DFT results

AlTaMg2B8 (P6/mmm); r2SCAN; volume 9.1 Å³ per atom
RbSnInBr6 (P312); optPBE-vdW; volume 38.9 Å³ per atom
Y2SSeH2 (P-3m1); vdW-DF3-opt2; volume 15.6 Å³ per atom
Sn2AsS (R-3m), -3.6% uniaxial strain along [11-20]; HSE06; volume 23.5 Å³ per atom
HgP2 (P6_3/mmc); LDA (remark: doubtful: it relaxed to a cell whose proportions differ from the given one's by over 8%); volume 20.1 Å³ per atom
Ti2TaMo3 (Cmmm), -1% uniaxial strain along [100]; OFR2; volume 15.8 Å³ per atom
GaYF6 (Fm-3m), -1% biaxial strain in the (001) plane; PET-MAD-S 1.6+D3(BJ) (machine-learned potential); volume 16.3 Å³ per atom
In2GaAlP3Bi (Cm); PBE0; volume 25.4 Å³ per atom
SbTeI (P3m1); HSE06+D3(BJ); volume 33.7 Å³ per atom [lab value: SbTeI (C2/m): volume 34.63 Å³/atom (diffraction)]
HfZn2O4 (Cmmm); r2SCAN; volume 11.9 Å³ per atom
Rb3CsTeHI (Imm2); HSE06; volume 43.7 Å³ per atom
HfTaC2 (R3m); HSE12; volume 12.0 Å³ per atom
ZrScGe (P4/nmm); PBEsol; volume 20.2 Å³ per atom
HfPt2Au (I4/mmm), +1% biaxial strain in the (001) plane; LDA; volume 16.2 Å³ per atom
Ga2Al2N3P (P3m1), -0.8% biaxial strain in the (0001) plane; vdW-DF2; volume 13.6 Å³ per atom
Al6ZrY2 (P6/mmm); PET-OMat-S (machine-learned potential); volume 19.9 Å³ per atom
CuAgCdSnS4 (I-4); HSE06; volume 23.1 Å³ per atom
HgPbSeTe (P3m1); r2SCAN; volume 37.6 Å³ per atom
ordered Ge0.5Si0.5C (P-6m2), +1% uniaxial strain along [1-100]; r²SCAN+rVV10; volume 15.1 Å³ per atom
NiTi2Si2 (P4/mbm); PET-OMat-S (machine-learned potential); volume 14.0 Å³ per atom
dreyerite (bismuth vanadate), +0.8% uniaxial strain along [100]; PBE0; volume 14.3 Å³ per atom [lab value: unstrained BiVO4 (I41/amd): volume 14.63 Å³/atom (diffraction)]
Na2Y2S2TeSe (Amm2); LDA; volume 23.6 Å³ per atom
Sn2MoHfS8 (C2/m); PBEsol; volume 22.3 Å³ per atom
Si5C (Cm); r²SCAN+SOC; volume 16.8 Å³ per atom